Task: estimate the MACE-MPA-0 (machine-learned potential) result for TaTiRu2 (P4/mmm) (biaxially strained by +3% in the (100) plane, cell otherwise fixed).
Answer: ΔE vs. the undeformed cell 37.45 meV per atom and mean in-plane normal stress in the tension-positive convention 12.33 GPa

Q: What does MACE-MPA-0+D3(BJ) (machine-learned potential) give for RbNaO8Cl2 (R3m) (remark: without LO-TO splitting)?
A: The highest phonon wavenumber at q = 0 (without LO–TO splitting) is 1119 cm^-1.

As measured, NiWO4 (P2/c) has a = 4.6, b = 5.666, c = 4.912 Å (powder X-ray diffraction, on the paper's own axes).
Task: estimate the DFT-r2SCAN result for NiWO4 (P2/c) (-2.4% uniaxial strain along [001]).
Answer: unit cell dimension a 4.624 Å, unit cell dimension b 5.704 Å, c lattice constant 4.801 Å, crystal density 8.039 g cm⁻³, average nearest-neighbor distance ⟨d_NN⟩ 1.875 Å and distance from oxygen to the closest atom in its first coordination shell 1.810 Å

Task: estimate the DFT-PBEsol result for Ga3PSb2 (P3m1) (at the lattice parameters of In3PSb2).
Answer: density of states within about 0.2 eV of the Fermi energy 0.092 states/eV per atom

Task: estimate the rVV10 result for Sr2SiN2Cl2 (C2/m).
Answer: orientationally averaged effective hole mass (harmonic average) 1.971 m_e

Q: What does HSE06@PBE give for HfSiO4 (Cmmm) (-1.5% uniaxial strain parallel to [001])?
A: The theoretical smallest direct gap is 3.649 eV.

Task: estimate the PBE+D3 result for Cd2SeTe (C2).
Answer: total-energy difference E − E(ordered C222) 3.179 meV per atom

Q: What does DFT-PBE give for CuAlTi2O6 (R3) (-3% uniaxial strain along [1-100]) (remark: without LO-TO splitting)?
A: The highest phonon wavenumber at q = 0 (without LO–TO splitting) is 705 cm^-1.

Q: What does DFT (LDA) give for NbSeTe (P3m1) (remark: doubtful: it includes the strain energy of another functional's geometry)?
A: The ΔH_f is -0.68 eV per atom.

Task: estimate the HSE06@PBE result for InGaAl2N4 (P3m1).
Answer: theoretical VBM–CBM gap 2.41 eV

Task: estimate the PBE+U result for Tl6Ti2VF18 (P-3m1).
Answer: magnetic moment 0.04 μB/atom

As measured, Co (Fm-3m) has a volume of 11.13 Å³/atom (291 K, diffraction).
Q: What does DFT (LDA) give for Co (Fd-3m)?
A: The volume is 10.6 Å³ per atom.